Computed values

* Pb1 S2 Zn1 [P4/mmm]: SOGGA single-crystal elastic constant C13 33.02 GPa, single-crystal elastic constant C33 151.6 GPa, single-crystal elastic constant C44 21.90 GPa, ν (Hill average) 0.302, longitudinal sound velocity vl (polycrystalline) 4.125 km s⁻¹, shear sound speed (polycrystalline) 2.197 km s⁻¹
* Ag1 C1 N1 [R3m], +1% biaxial strain in the (11-20) plane, other dimensions held: GLLB-SC hole effective mass (harmonic mean over directions) 1.859 m0
* As2 Ni1 Sr1 V1 [I-4m2]: r2SCAN incompressibility 70 GPa
* α-MoO3, +1.6% biaxial strain in the (100) plane: r2SCAN+rVV10 energy difference ΔE with respect to the unstrained lattice 4.232 meV/atom, half-trace of the in-plane stress tensor (compression negative) 3.479 GPa
* Hg2 S7 Zn5 [I-4m2], -3% biaxial strain in the (001) plane: PBEsol hole effective mass (harmonic mean over directions) 0.311 m0, energy difference ΔE with respect to the unstrained lattice 9.331 meV/atom, half-trace of the in-plane stress tensor (compression negative) -2.456 GPa
* As4Te3S3 [Cm], +2.4% biaxial strain in the (001) plane, other dimensions held: r2SCAN+D4 (remark: doubtful) effective mass of electrons 0.28 m0
* Ga1 Na1 Te2 [P-4m2], +0.5% biaxial strain in the (001) plane: HLE17 median energy of optical transitions 4.744 eV
* Ni3 Pd1 Pt1 Zr1 [Cc]: BEEF-vdW (remark: doubtful: it includes the strain energy of another functional's geometry) ΔE relative to the R3m configuration -3.288 meV/atom
* Al2 Ru1 Sr1 [Cmcm]: HSE06 average volume per atom 22.1 A^3/atom
* C3H5N3O8 [Cmc21], at 4 GPa: rVV10 average volume per atom 8.7 A^3/atom [experiment: C3H5N3O8 (Cmc21) at ambient pressure: volume = 10.48 Å³/atom (293 K, diffraction)]
* Ag1 Cu2 Mn1 Se4 [Ama2]: PBEsol density of states N(E) averaged over approximately EF ± 0.4 eV 0.546 states/eV per atom, degree of spin polarisation around EF 42.45 %, maximum local spin moment 2.662 μB, ΔE relative to the I-42m configuration 12.07 meV/atom
* Ba3 Se4 Zn1 [R-3c], -0.8% uniaxial strain along [0001]: evGW@r2SCAN calculated smallest valence-to-conduction band gap at the same k-point 3.222 eV, median energy of optical transitions 7.027 eV
* Pt2 Se5 Te1 Zr1 [Cm]: r2SCANh calculated smallest valence-to-conduction band gap at the same k-point 1.092 eV
* H2 Ra2 S1 [I4/mmm]: LDA effective mass of electrons 0.32 m0
* Ge6 H12 N3 O1 P1 [R3m]: HSE06+D3 calculated energy gap 3.86 eV
* CaAg2S2 [P-3m1], at 10 GPa: r2SCAN average volume per atom 18.5 A^3/atom
* Mo3 N4 Ti1 [P2/m]: r2SCAN shortest center-to-vertex distance in the Ti coordination polyhedron 2.135 Å, maximum first-shell bond length around titanium 2.149 Å
* Au1 Ba2 Br1 Se2 [R-3m]: PBEsol calculated smallest valence-to-conduction band gap at the same k-point 2.259 eV
* F6 Ni1 Ta1 [C2/m], on the lattice of PdTaF6: r2SCAN+rVV10 net spin moment 0.12 Bohr magnetons per atom
* Zr2C3 [Cmcm]: PBEsol lowest q = 0 optical phonon frequency ν_opt (minus sign if imaginary) -456.1 cm⁻¹
* Ag1 Al2 Cu1 S4 [I-42m], at 15 GPa: LAK calculated smallest valence-to-conduction band gap at the same k-point 2.947 eV
* S2 Se2 Sr5 Te1 [Immm]: HSE06 calculated smallest valence-to-conduction band gap at the same k-point 3.027 eV
* Br1 Ca2 N2 [C2/c], +1% biaxial strain in the (010) plane: LAK (remark: doubtful: the average over energy may be far from the value at the Fermi level itself, and can even change the other way) density of states N(E) averaged over approximately EF ± 0.2 eV 0.328 states/eV per atom
* In1 Mn2 O7 Y1 [Imma]: PBEsol incompressibility 213 GPa
* NbMnAs [P-62m]: r2SCAN (remark: not the ground state; doubtful) lowest q = 0 optical phonon frequency ν_opt (minus sign if imaginary) 79.96 cm⁻¹
* Cr1 Pt4 Zn1 [P4/mmm]: PET-OMat-S (machine-learned potential) (remark: not the ground state; without LO-TO splitting) highest-frequency Γ mode without LO–TO splitting 260 cm⁻¹
* C28H24N2O4S4 [P-1], at 2 GPa: r2SCAN+rVV10 (remark: doubtful: the cell isn't fully relaxed) hole effective mass (harmonic mean over directions) 7.803 m0
* Cu4 Zn3 [I4/mmm]: r2SCAN density of states N(E) averaged over approximately EF ± 0.2 eV 0.267 states/eV per atom
* Cd2Hg4S3Se3 [Cm]: PBEsol average volume per atom 27.0 A^3/atom
* Rh2 Sc1 Ti1 [P4/mmm]: PET-OMat-S (machine-learned potential) (remark: without LO-TO splitting) highest-frequency Γ mode without LO–TO splitting 297 cm⁻¹
* As3 Cs1 Mg2 Sn2 [Pmmm]: revTPSS (remark: doubtful: it includes the strain energy of another functional's geometry) ΔEf -0.35 eV per atom
* Be2SnPbBi4 [I-4]: optPBE-vdW calculated energy gap 0.00 eV